r2SCAN+U+rVV10 predicts that triclinic Ni(UO2)2(AsO4)2·12H2O in P-1 has a cell volume per atom of 10.2 Å^3/atom. In the lab, it shows a volume of 10.63 Å³/atom (diffraction).
r2SCAN predicts that monoclinic InZr3N in C2/m has a cell volume per atom of 18.9 Å^3/atom.